Computed values

Formula  Symmetry  Case  Functional  Calculated VBM–CBM gap [eV]  lab value
MgSn5O6  #99  -  HSE06@PBE  0.95  -
Ta2WS6  #8  (001) biaxial strain, ε = +2.25%  LDA  0.00  -
CuAuRe2O8  I-4  -  GLLB-SC  1.95  -
NbCoSn  F-43m  +0.75% biaxial strain in the (001) plane  GW (G0W0 from PBE)  0.89  -
ordered CaSe0.5Te0.5  #166  (10-10) biaxial strain, ε = -3%  HSE06@PBE  2.30  -
CdZnV2O7  #5  -  HSE03  3.42  -
BaWSb2  I4/mmm  -  PBEsol  0.00  -
ordered Ge0.625Si0.375  #156  -  rSCAN  0.68  -
Zn2GeSiN4  #7  uniaxially strained by +2% along [001]  HSE06@PBE  4.08  -
ScIn2GaO6  R3  -  r2SCAN  2.73  -
VTaGe2Si2  #5  -  vdW-DF-cx  0.00  -
xenotime-type scandium orthophosphate  -  under biaxial strain of +2% in the (001) plane, other dimensions fixed  LAK  5.03  unstrained ScPO4 (I41/amd): optical gap = 7.5 eV (powder, exciton peak in VUV luminescence excitation spectrum)